Calculated properties

CdZnSnO₄ (space group Imma, No. 74), (010) plane strained biaxially by +1.6%, remaining dimensions unchanged by GGA-PBEsol (remark: doubtful) -> E_strained − E_unstrained 5.370 meV per atom
NaMoN₃ (space group Pm3̄m, No. 221) by LDA -> B0 202 GPa
PdPtF₆ (space group R3̄, No. 148) by GGA-PBE -> average DOS within approximately ±0.2 eV of the Fermi level 1.181 states/eV per atom, GH 7.02 GPa, E_VRH 19.32 GPa, c11 31.96 GPa, c12 13.74 GPa, c13 28.45 GPa
CoNi3Si4 (space group Pm) by GGA-PBE -> average DOS within approximately ±0.2 eV of the Fermi level 0.278 states/eV per atom
ordered Hf₀.₅Ti₀.₅O₂ (space group I4̄m2, No. 119), strained +2.25% in shear between [110] and [001] by rSCAN (remark: doubtful: the cells may differ in a second way, such as a distortion that only some of them made, so their differences needn't come from the stated change) -> average electron effective mass 1.05 m₀
Ti3P-type Nb₃Si (space group P4₂/n, No. 86) by MACE-MPA-0 (machine-learned potential) -> average volume per atom 17.1 A^3/atom [measured: volume 16.95 Å³/atom (diffraction)]
Al₂Ir (space group P4/mmm, No. 123) by vdW-DF-C09 (remark: doubtful) -> average vF 8.593 10⁵ m/s
γ-CuBr (space group F4̄3m, No. 216), sphalerite-type input structure by PBE0 -> theoretical band gap 2.37 eV [measured: band gap 3.07 eV]